According to r²SCAN, Mg3CdSe4 [P-43m] has a bulk modulus of 50 GPa. According to r²SCAN, ScNiRhSi3 [I4/mmm] has a bulk modulus of 160 GPa. At the r²SCAN level, La2Rh6B [Fm-3m] shows a bulk modulus of 164 GPa. According to r2SCAN+rVV10, triclinic AuIn3O6 [P-1, #2] has a bulk modulus of 177 GPa. At the r²SCAN level, kravtsovite (PdAg2S) shows a bulk modulus of 84 GPa. At the r²SCAN level, orthorhombic Zn2GeSiN4 [Pmn2_1, #31] shows a bulk modulus of 201 GPa. According to r²SCAN, HfZr2N4 [Cmcm] has a bulk modulus of 238 GPa. At the r2SCAN+rVV10 level, DyMg3 [Fm-3m] shows a bulk modulus of 44 GPa. At the r²SCAN level, tetragonal ZrMo2Al4 [I4/mmm, #139] shows a bulk modulus of 158 GPa. At the r²SCAN level, Sc2Sn2O7 [Pmmn] shows a bulk modulus of 196 GPa. According to r²SCAN, fergusonite lanthanum niobate has a bulk modulus of 103 GPa. Experimentally, it has a bulk modulus of 111 GPa. According to r2SCAN+U, orthorhombic CuNiMnO4 [Imma, #74] has a bulk modulus of 171 GPa. According to r2SCAN+rVV10, monoclinic lithium metathiogermanate [Cc, #9] has a bulk modulus of 38 GPa. At the r²SCAN level, tetragonal TiAlGe [I4_1/amd, #141] shows a bulk modulus of 119 GPa. At the r²SCAN level, AgZn2GaS4 [I-42m] shows a bulk modulus of 74 GPa. According to r2SCAN+rVV10, monoclinic Na2MgSnTe4 [C2, #5] has a bulk modulus of 17 GPa. At the r²SCAN level, hexagonal TaV2W2Si10 [P6_222, #180] shows a bulk modulus of 207 GPa. According to r²SCAN, orthorhombic Cs2Ag3In [Pmma, #51] has a bulk modulus of 24 GPa. At the r²SCAN level, NaAlSi2O6 jadeite shows a bulk modulus of 139 GPa. Experiment gives it a bulk modulus of 143 GPa (single crystal, single-crystal sound velocities). According to r²SCAN, hexagonal AuSi [P6_3/mmc, #194] has a bulk modulus of 116 GPa. At the r2SCAN+rVV10 level, Sc2InS [R-3m] shows a bulk modulus of 84 GPa. According to r2SCAN+rVV10, orthorhombic In5As3S3 [Pmm2, #25] has a bulk modulus of 37 GPa. At the r²SCAN level, monoclinic MnFeB2 [P2_1/m, #11] shows a bulk modulus of 234 GPa. According to r²SCAN, monoclinic Ca2FeTaO6 [P2_1/m, #11] has a bulk modulus of 172 GPa. At the r²SCAN level, Sm6RuO12 [R-3] shows a bulk modulus of 146 GPa. According to r2SCAN+rVV10, monoclinic CaSbO2Cl [P2_1/m, #11] has a bulk modulus of 53 GPa. At the r²SCAN level, ZrNb2C3 [P-3m1] shows a bulk modulus of 284 GPa. At the r2SCAN+rVV10 level, K5Te3 [I4/m] shows a bulk modulus of 18 GPa. According to r²SCAN, HgZn2Te3 [Cc] has a bulk modulus of 46 GPa. At the r²SCAN level, orthorhombic Ag2HgGeS4 [Pna2_1, #33] shows a bulk modulus of 57 GPa. According to r²SCAN, orthorhombic Ti2CuSi4 [Cmcm, #63] has a bulk modulus of 140 GPa. According to r2SCAN+rVV10, tetragonal Sc2BiO [P4/nmm, #129] has a bulk modulus of 98 GPa.